| Formula | Space group | Case | Functional | Mean atomic volume [A^3/atom] | observed |
|---|---|---|---|---|---|
| Re-Cr-Pt compound Re3Cr3Pt2 | Amm2 | - | DFT (PBEsol) | 13.6 | - |
| half-Heusler LuNiSb | F-43m | - | PBE+U | 20.2 | volume 20.04 Å³/atom (diffraction) |
| titanium vanadium oxide Ti3VO8 | Cmmm | +2.4% biaxial strain in the (100) plane | MACE-MPA-0 (machine-learned potential) | 11.0 | - |
| PdAu2In | P3m1 | at 8 GPa | DFT (r2SCAN) | 17.2 | - |
| In5P2Sb3 | R3m | -2.25% biaxial strain in the (11-20) plane | DFT (PBEsol) | 30.0 | - |
| tungsten molybdenum nitride WMo3N4 | P2/m | +2% uniaxial strain along [010] | DFT (PBE) | 10.2 | - |
| Ni-Hf compound NiHf2 | Fm-3m | - | DFT (r2SCAN) | 19.7 | NiHf2 (I4/mcm): volume 17.95 Å³/atom (diffraction) |
| tin copper oxide SnCuO2 | P4mm | - | PBE+D3(BJ) | 15.2 | - |